Computed values

r²SCAN+DMFT at 600 K with no U on the anions gives perovskite MnVO3 (double counting: following, bands: r2scan, kelvin: 600, wavelength: 5000) a paramagnet's gap in DMFT's optics of 0.0 eV, a reflectance at 5000 nm by DMFT of 87 %, an absorption coefficient at 5000 nm by DMFT of 23.2 per μm, a weight of the conductivity under 0.5 eV by DMFT, as a share of the bands' of 44 %, a solar absorptance of a flat surface by DMFT of 75 % and a daylight transmittance of a metal's 10 nm film by DMFT of 74 %. r²SCAN+DMFT at 600 K with no U on the anions predicts that tetragonal Sc4TaN5 (space group I4/m) (double counting: following, bands: r2scan, kelvin: 600, wavelength: 633) has a paramagnet's gap in DMFT's optics of 0.0 eV, a reflectance at 633 nm by DMFT of 59 %, an absorption coefficient at 633 nm by DMFT of 32.7 per μm, a weight of the conductivity under 0.5 eV by DMFT, as a share of the bands' of 101 %, a solar absorptance of a metal's flat surface by DMFT of 42 % and a daylight transmittance of a 10 nm film by DMFT of 85 %. r²SCAN+DMFT at 600 K with no U on the anions and a fixed double counting predicts that cubic Na3Co4As4 (space group I-43m) (double counting: fixed, bands: r2scan, kelvin: 600, wavelength: 5000) has a paramagnet's gap in DMFT's optics of 0.0 eV, a reflectance at 5000 nm by DMFT of 78 %, an absorption coefficient at 5000 nm by DMFT of 18.9 per μm, a weight of the conductivity under 0.5 eV by DMFT, as a share of the bands' of 105 %, a solar absorptance of a flat surface by DMFT of 46 % and a daylight transmittance of a metal's 10 nm film by DMFT of 33 %. r²SCAN+DMFT at 600 K with no U on the anions gives monoclinic Nb3V3O8 (space group P21/m) (double counting: following, bands: r2scan, kelvin: 600, wavelength: 633) a paramagnet's gap in DMFT's optics of 1.2 eV, a reflectance at 633 nm by DMFT of 34 %, an absorption coefficient at 633 nm by DMFT of 22.3 per μm, a photon energy at which an insulator's absorption reaches 5 per μm by DMFT of 1.4 eV and a solar absorptance of an insulator's 200 nm film by DMFT of 69 %. r²SCAN+DMFT at 600 K with J = 0.1 eV and no U on the anions predicts that orthorhombic YTiO3 (space group Pnma) (j: 0.1, double counting: following, bands: r2scan, kelvin: 600, wavelength: 633) (remark: as a metal, which may be false) has a paramagnet's gap in DMFT's optics of 0.0 eV, a reflectance at 633 nm by DMFT of 11 %, an absorption coefficient at 633 nm by DMFT of 4.7 per μm, a weight of the conductivity under 0.5 eV by DMFT, as a share of the bands' of 13 %, a solar absorptance of a metal's flat surface by DMFT of 89 % and a daylight transmittance of a metal's 10 nm film by DMFT of 90 %. When YTiO3 (orthorhombic perovskite, Pnma) is measured, the band gap is 1.0 eV (Mott gap). r²SCAN+DMFT at 600 K with no U on the anions predicts that rhombohedral ScTiN2 (space group R-3m) (double counting: following, bands: r2scan, kelvin: 600, wavelength: 633) has a paramagnet's gap in DMFT's optics of 0.0 eV, a reflectance at 633 nm by DMFT of 37 %, an absorption coefficient at 633 nm by DMFT of 28.2 per μm, a weight of the conductivity under 0.5 eV by DMFT, as a share of the bands' of 97 %, a solar absorptance of a metal's flat surface by DMFT of 45 % and a daylight transmittance of a 10 nm film by DMFT of 75 %. r²SCAN+DMFT at 600 K with no U on the anions gives monoclinic Ni4ScIn6SnO16 (space group P2/m) (double counting: following, bands: r2scan, kelvin: 600, wavelength: 5000) a paramagnet's gap in DMFT's optics of 0.0 eV, a reflectance at 5000 nm by DMFT of 92 %, an absorption coefficient at 5000 nm by DMFT of 22.4 per μm, a weight of the conductivity under 0.5 eV by DMFT, as a share of the bands' of 64 %, a solar absorptance of a metal's flat surface by DMFT of 80 % and a daylight transmittance of a metal's 10 nm film by DMFT of 92 %. r²SCAN+DMFT at 600 K with a fixed double counting gives monoclinic Fe3RuB16 (space group P2/m) (double counting: fixed, bands: r2scan, kelvin: 600, wavelength: 5000) a paramagnet's gap in DMFT's optics of 0.0 eV, a reflectance at 5000 nm by DMFT of 85 %, an absorption coefficient at 5000 nm by DMFT of 27.5 per μm, a weight of the conductivity under 0.5 eV by DMFT, as a share of the bands' of 101 %, a solar absorptance of a flat surface by DMFT of 57 % and a daylight transmittance of a metal's 10 nm film by DMFT of 35 %. r²SCAN+DMFT at 600 K with J = 1.1 eV, no U on the anions and a fixed double counting predicts that rhombohedral Zn3Mn4GeN8 (space group R3m) (j: 1.1, double counting: fixed, bands: r2scan, kelvin: 600, wavelength: 5000) has a paramagnet's gap in DMFT's optics of 0.0 eV, a reflectance at 5000 nm by DMFT of 70 %, an absorption coefficient at 5000 nm by DMFT of 14.0 per μm, a weight of the conductivity under 0.5 eV by DMFT, as a share of the bands' of 72 %, a solar absorptance of a metal's flat surface by DMFT of 61 % and a daylight transmittance of a metal's 10 nm film by DMFT of 44 %. r²SCAN+DMFT at 600 K with no U on the anions gives NbO2 (space group I41/amd) (double counting: following, kelvin: 600, wavelength: 633) a paramagnet's gap in DMFT's optics of 0.0 eV, a reflectance at 633 nm by DMFT of 68 %, an absorption coefficient at 633 nm by DMFT of 32.8 per μm, a weight of the conductivity under 0.5 eV by DMFT, as a share of the bands' of 92 %, a solar absorptance of a metal's flat surface by DMFT of 41 % and a daylight transmittance of a metal's 10 nm film by DMFT of 61 %. Measurements on NbO2 (I41/a) find a band gap of 0.88 eV. r²SCAN+DMFT at 600 K with no U on the anions and a fixed double counting gives tetragonal Co2Fe5S8 (space group P-42m) (double counting: fixed, bands: r2scan, kelvin: 600, wavelength: 5000) a paramagnet's gap in DMFT's optics of 0.0 eV, a reflectance at 5000 nm by DMFT of 85 %, an absorption coefficient at 5000 nm by DMFT of 28.4 per μm, a weight of the conductivity under 0.5 eV by DMFT, as a share of the bands' of 74 %, a solar absorptance of a flat surface by DMFT of 42 % and a daylight transmittance of a metal's 10 nm film by DMFT of 53 %. r²SCAN+DMFT at 600 K with a fixed double counting gives YFeB2 (space group Pnma) (double counting: fixed, bands: r2scan, kelvin: 600, wavelength: 5000) a paramagnet's gap in DMFT's optics of 0.0 eV, a reflectance at 5000 nm by DMFT of 76 %, an absorption coefficient at 5000 nm by DMFT of 18.0 per μm, a weight of the conductivity under 0.5 eV by DMFT, as a share of the bands' of 93 %, a solar absorptance of a flat surface by DMFT of 49 % and a daylight transmittance of a metal's 10 nm film by DMFT of 28 %. r²SCAN+DMFT at 600 K with no U on the anions predicts that tetragonal vanadium dioxide (VO2) (space group I-4m2) (double counting: following, bands: r2scan, kelvin: 600, wavelength: 633) has a paramagnet's gap in DMFT's optics of 0.0 eV, a reflectance at 633 nm by DMFT of 8 %, an absorption coefficient at 633 nm by DMFT of 6.8 per μm, a weight of the conductivity under 0.5 eV by DMFT, as a share of the bands' of 107 %, a solar absorptance of a metal's flat surface by DMFT of 74 % and a daylight transmittance of a 10 nm film by DMFT of 89 %. In experiments on VO2 (monoclinic M1, P21/c), the band gap is 0.6 eV. r²SCAN+DMFT at 600 K with no U on the anions and a fixed double counting gives hexagonal Co3Mn3Ge2Te4 (space group P-6m2) (double counting: fixed, bands: r2scan, kelvin: 600, wavelength: 5000) a paramagnet's gap in DMFT's optics of 0.0 eV, a reflectance at 5000 nm by DMFT of 75 %, an absorption coefficient at 5000 nm by DMFT of 19.2 per μm, a weight of the conductivity under 0.5 eV by DMFT, as a share of the bands' of 66 %, a solar absorptance of a flat surface by DMFT of 53 % and a daylight transmittance of a metal's 10 nm film by DMFT of 35 %. r²SCAN+DMFT at 600 K with no U on the anions predicts that orthorhombic CaVO3 (space group Pnma) (double counting: following, bands: r2scan, kelvin: 600, wavelength: 5000) has a paramagnet's gap in DMFT's optics of 0.0 eV, a reflectance at 5000 nm by DMFT of 94 %, an absorption coefficient at 5000 nm by DMFT of 32.5 per μm, a weight of the conductivity under 0.5 eV by DMFT, as a share of the bands' of 73 %, a solar absorptance of a flat surface by DMFT of 66 % and a daylight transmittance of a metal's 10 nm film by DMFT of 92 %. r²SCAN+DMFT at 600 K with a fixed double counting gives orthorhombic Cr2Al4SiB2 (space group Cmmm) (double counting: fixed, kelvin: 600, wavelength: 633) a paramagnet's gap in DMFT's optics of 0.0 eV, a reflectance at 633 nm by DMFT of 73 %, an absorption coefficient at 633 nm by DMFT of 103.6 per μm, a weight of the conductivity under 0.5 eV by DMFT, as a share of the bands' of 99 %, a solar absorptance of a metal's flat surface by DMFT of 25 % and a daylight transmittance of a metal's 10 nm film by DMFT of 12 %.